DFT results

Measurements on unstrained BiS2Tl (R-3m) find a band gap of 0.4 eV. evGW0@r²SCAN gives BiS2Tl (R3m) (on the lattice of TlBiSe2) a calculated energy band gap of 1.66 eV.

PBEsol0 predicts that AlPSi (R3m) (+2.25% biaxial strain in the (11-20) plane, other dimensions held) has a calculated energy band gap of 2.29 eV.

GGA-PBEsol predicts that HgNa2Se2 (I4/mmm) (+1.6% biaxial strain in the (001) plane) has a calculated energy band gap of 1.09 eV.

r²SCAN gives Hf3Pd2Zn (P4mm) a calculated energy band gap of 0.00 eV.

HISS predicts that Al3Sc2Zn (R-3m) has a calculated energy band gap of 0.00 eV.

Experimentally, CaMoO4 (I41/a) has a band gap of 3.87 eV (powder, optical band gap). evGW@r²SCAN predicts that scheelite-type CaMoO4 (I41/a) has a calculated energy band gap of 6.35 eV.

r²SCAN+rVV10+SOC gives HfVS2Te2 (P-6m2) a calculated energy band gap of 0.00 eV.

HSE06 gives Na2RbSc3Se6 (Cm) a calculated energy band gap of 2.34 eV.